With B3LYP, we obtain for Dy4GaSbS9 (Aea2) a volume of 23.2 Å³/atom. In the lab, Dy4GaSbS9 (Aea2) shows a volume of 21.73 Å³/atom (293 K, diffraction).
With DFT (r2SCAN), we obtain for K2Te (Fm-3m) a volume of 45.6 Å³/atom. Experimentally, it has a volume of 45.15 Å³/atom (diffraction).
With r2SCAN+U, we obtain for chromium(II) fluoride (CrF2) (P2_1/c) a volume of 13.1 Å³/atom. In experiments on it, the volume is 12.96 Å³/atom (diffraction).
Calculations on D0a NbNi3 with revPBE+D3 yield a volume of 11.8 Å³/atom. Measurements on it find a volume of 12.32 Å³/atom (diffraction).
With PBE0, we obtain for barium hexaferrite (BaFe12O19) (P6_3/mmc) a volume of 10.9 Å³/atom. In the lab, BaFe12O19 (P63/mmc) shows a volume of 10.75 Å³/atom (diffraction).
With r2SCAN+rVV10, we obtain for antifluorite Mg2Ge (Fm-3m) a volume of 21.4 Å³/atom.
Calculations on iron digermanide (FeGe2) (I4/mcm) with DFT (r2SCAN) yield a volume of 14.3 Å³/atom.
With DFT (r2SCAN), we obtain for Ba6BiB3S12 (P21/c) a volume of 26.0 Å³/atom. When it is measured, the volume is 25.68 Å³/atom (293 K, diffraction).
With HSE06+D3, we obtain for barium zinc pyrophosphate (BaZnP2O7) (P-1) a volume of 12.7 Å³/atom. Experimentally, it has a volume of 13.01 Å³/atom (diffraction).
With revTPSS, we obtain for Ba3GeS5 (Pnma) a volume of 27.6 Å³/atom. As measured, it has a volume of 27.49 Å³/atom (296 K, diffraction).
Calculations on barium neodymium titanium oxide (BaNd2Ti3O10) (P2_1/m) with PBE0 (remark: it relaxed far from the starting structure) yield a volume of 13.1 Å³/atom. As measured, it has a volume of 12.99 Å³/atom (diffraction).
Calculations on zinc-blende ZnS (F-43m) with r2SCAN0 yield a volume of 19.6 Å³/atom. When it is measured, the volume is 19.09 Å³/atom (diffraction).